monoclinic SnSi₂Ge₃ in Cm, no. 8, +2% (001) biaxial strain / LDA (remark: doubtful: the gap is so narrow that the bands may be crossed or inverted) / calculated minimum direct energy gap 0.302 eV
orthorhombic Zn₄MgSeTe₄ in Imm2, no. 44, with the lattice vectors of CdZn₄SeTe₄ / DD-r2SCANH+SOC / calculated minimum direct energy gap 2.394 eV
θ-aluminum oxide, +2.4% strain applied along the [100] axis / HSE06 / calculated minimum direct energy gap 6.759 eV; vs observed: unstrained Al2O3 (R-3c): band gap 8.8 eV
Ruddlesden-Popper Ba2SnO4 in I4/mmm, -1% uniaxial strain along [110] / PBEsol / calculated minimum direct energy gap 3.161 eV
orthorhombic AgSrAsO₄ in Cmcm, no. 63, with the lattice vectors of CaAgAsO₄ / N12 / calculated minimum direct energy gap 2.696 eV
orthorhombic InSbSe₃ in Cmc2₁, no. 36 / HSE06+D3(BJ) / calculated minimum direct energy gap 1.401 eV; vs observed: InSbSe3 (Pnma): band gap 0.92 eV (optical measurement)
GaAl3PN3 in Pm / TASK / calculated minimum direct energy gap 0.410 eV
BaAu2SiTe3Se in P1, -1.6% uniaxial strain along [100] / evGW0@r2SCAN / calculated minimum direct energy gap 1.592 eV
In5As4Sb in R3m, at 0.5 GPa / r2SCAN0 / calculated minimum direct energy gap 0.723 eV
wurtzite ZnTe in P63mc, +2.4% shear strain between [11-20] and [0001] / DSH / calculated minimum direct energy gap 2.505 eV; vs observed: ZnTe (P63mc): band gap 2.3 eV (nanostructure, micro-photoluminescence of single nanowires at room temperature)
tetragonal ordered Ba₀.₈Ca₀.₂Te in I4/mmm, no. 139, +0.8% (110) biaxial strain / HSE06 / calculated minimum direct energy gap 2.285 eV / strain energy 1.295 meV per atom / direction-averaged in-plane stress σip (positive for tension) 0.608 GPa
monoclinic Cd₂ZnMgTe₄ in Cm, no. 8, -1.5% (010) biaxial strain / PBEsol+D3(BJ) / calculated minimum direct energy gap 0.982 eV